Computed values

Stillinger-Weber (force field) gives Cd2HgSTe2 (P3m1) an average volume per atom of 30.7 Å3/atom.
When Nb (Im-3m) is measured, the volume is 17.98 Å³/atom (diffraction). GGA-PBEsol gives hcp Nb (P63/mmc) an average volume per atom of 18.0 Å3/atom.
Measurements on unstrained CdS (P63mc) find a volume of 25.12 Å³/atom (diffraction). Stillinger-Weber (force field) predicts that greenockite (cadmium sulfide) (ε_biax = +0.75% in the (0001) plane) has an average volume per atom of 25.1 Å3/atom.
GGA-PBE gives Al7As3PSb3 (P1) an average volume per atom of 25.7 Å3/atom.
r²SCAN predicts that HfZr3C3N (R3m) (ε_biax = +0.8% in the (0001) plane) has a lattice strain perpendicular to the (0001) planes of -0.393 %.
GGA-PBEsol predicts that SiGeO4 (I41md) (+1% uniaxial strain along [001]) has a minimum optical phonon frequency ω_min at the Γ point (imaginary modes negative) of 186.2 cm⁻¹.
MACE-MPA-0 (machine-learned potential) predicts that Bi2AuCuS4 (Pm) ((001)-plane biaxial strain: +1.5%, cell clamped out of plane) has an E_strained − E_unstrained of 4.222 meV per atom and an average in-plane normal stress (+ tensile, − compressive) of 1.853 GPa.
Experiment gives TiO2 (P42/mnm) a smallest direct gap of 3.2 eV (rutile). GGA-PBE predicts that rutile titanium dioxide (P4_2/mnm) has a calculated Eg^dir of 1.893 eV.